First-principles data

At the HSE06 level, a (100) surface slab of Zr2PdNi2 (around 10 Å in thickness, indices relative to the ordered structure's axes, outermost Ni exchanged for Fe) shows a calculated electronic band gap of 0.00 eV.

At the HISS+SOC level, MgNi2Ga [P4/mmm] shows a calculated electronic band gap of 0.00 eV.

According to HSE12s, Au5Zn4Ge [P4/mmm] has a calculated electronic band gap of 0.00 eV.

According to r²SCAN, Au8In [I4/mmm] has a calculated electronic band gap of 0.00 eV.

According to WC, the (110) surface of Mg4ZrZn5 [P4/mmm] (6.8 Å film) has a calculated electronic band gap of 0.00 eV.

According to PBEsol, SrMg2Ir2 [I4/mmm] has a calculated electronic band gap of 0.00 eV.

At the HISS level, a two-dimensional crystal of ThOHCl [R-3m] (3 layers thick) shows a calculated electronic band gap of 6.09 eV.

At the PBEsol level, YbBr2 (ytterbium dibromide) [Pbcn] shows a calculated electronic band gap of 0.60 eV.

According to r²SCAN, the Sn3Se4(001) surface [C2/m] (d_slab = 12.4 Å) (remark: doubtful: the gap is so narrow that the bands may be crossed or inverted) has a calculated electronic band gap of 0.05 eV.

According to PBEsol+DMFT, the CoPt2(001) surface [Cmcm] (d_slab = 9.5 Å) has a calculated electronic band gap of 0.00 eV.

At the PBEsol level, the K2MnGeF6(10-10) surface [R-3] (d_slab = 5.2 Å) shows a calculated electronic band gap of 1.46 eV.

At the r2SCAN+SOC level, Zr6B2CS3 [C2/m] shows a calculated electronic band gap of 0.00 eV.

According to PBEsol, a (110) surface slab of ZrTiCu (~9 Å thick) has a calculated electronic band gap of 0.00 eV.

At the HSE06 level, the (110) surface of Ti3MoNi2 [P4/mmm] (8.7 Å film) shows a calculated electronic band gap of 0.00 eV.

According to PBEsol, ordered ScHf1.5Zr0.5Al3 [Imm2] has a calculated electronic band gap of 0.00 eV.

According to HSE06, ZnSiO3 (zinc metasilicate) [Pnma] has a calculated electronic band gap of 5.82 eV.

At the r2SCAN-L level, Ba2CaB2Se5S [P1] shows a calculated electronic band gap of 2.01 eV.

At the PBEsol level, the RuRh2(11-20) surface [P-3m1] (d_slab = 4.0 Å) shows a calculated electronic band gap of 0.00 eV.

At the AM05 level, the LaYCu2Si2(11-20) surface [P-3m1] (d_slab = 8.3 Å) shows a calculated electronic band gap of 0.00 eV.

According to HSE06, the (110) surface of LaNi3Zn2 [Cmcm] (12.2 Å film) has a calculated electronic band gap of 0.00 eV.

At the HSE06 level, SmCo2Ge2 [I4/mmm] shows a calculated electronic band gap of 0.00 eV.

According to HSE06, Pt2Au3Ag2 [C2/m] has a calculated electronic band gap of 0.00 eV.

Experiment gives bulk YbNi2Ge2 (I4/mmm) a band gap of 0 eV (a metal, no gap). According to HSE06, the YbNi2Ge2(100) surface [I4/mmm] (d_slab = 4.0 Å) has a calculated electronic band gap of 0.00 eV.

At the HISS level, the ordered Hg0.5Zn0.5Se(010) surface [Cm] (d_slab = 6.2 Å) shows a calculated electronic band gap of 2.33 eV.

At the r2SCAN+SOC level, CaMgLa2 [P4mm] shows a calculated electronic band gap of 0.00 eV.

According to HSE12, the CaAu3Zn3(0001) surface [P6_3/m] (d_slab = 4.2 Å) (remark: doubtful) has a calculated electronic band gap of 0.44 eV.

At the r²SCAN level, the (110) surface of La2AuGe [P4/mmm] (7.7 Å film) shows a calculated electronic band gap of 0.00 eV.

According to HSE06, the Pb4SnSSe4(100) surface [I4/m] (d_slab = 19.1 Å) has a calculated electronic band gap of 1.21 eV.

At the r²SCAN level, AgOF [C2/m] shows a calculated electronic band gap of 0.00 eV.

According to PBEsol, the Fe3Co2Ni(11-20) surface [P3m1] (d_slab = 6.1 Å) (remark: not the ground state) has a calculated electronic band gap of 0.00 eV.

According to HSE06, TiAuCu2 [Fm-3m] has a calculated electronic band gap of 0.00 eV.

At the LDA level, Ti3Ni2Pt2Bi4 [C2] shows a calculated electronic band gap of 0.38 eV.